SiRu (space group R$\bar{3}$m, No. 166) | PW91 | volume 13.5 Å³/atom
Hg$_3$Bi$_2$S$_2$Cl$_8$ (space group C2/m, No. 12) | PBE+D3 | volume 27.5 Å³/atom [experiment: volume = 26.40 Å³/atom (293 K, diffraction)]
LaTiNO$_2$ (space group Imma, No. 74) | GGA-PBE | volume 12.5 Å³/atom
antifluorite sodium selenide, -2% uniaxial strain along [001] | GGA-PBEsol | volume 25.6 Å³/atom [experiment: unstrained Na2Se (Fm-3m): volume = 26.31 Å³/atom (diffraction)]
T2-Mo$_5$B$_2$Si | GGA-PBEsol | volume 12.4 Å³/atom [experiment: volume = 12.47 Å³/atom (diffraction)]
rock-salt InAs (space group Fm-3m) | WC | volume 22.6 Å³/atom [experiment: InAs (F-43m): volume = 27.79 Å³/atom (diffraction)]
CoCuGe$_2$ (space group Pnnm, No. 58) | PET-OMat-S (machine-learned potential) | volume 14.6 Å³/atom
In$_2$Ga$_2$Se$_3$Te (space group P3m1, No. 156) | PBE+D3(BJ) | volume 28.2 Å³/atom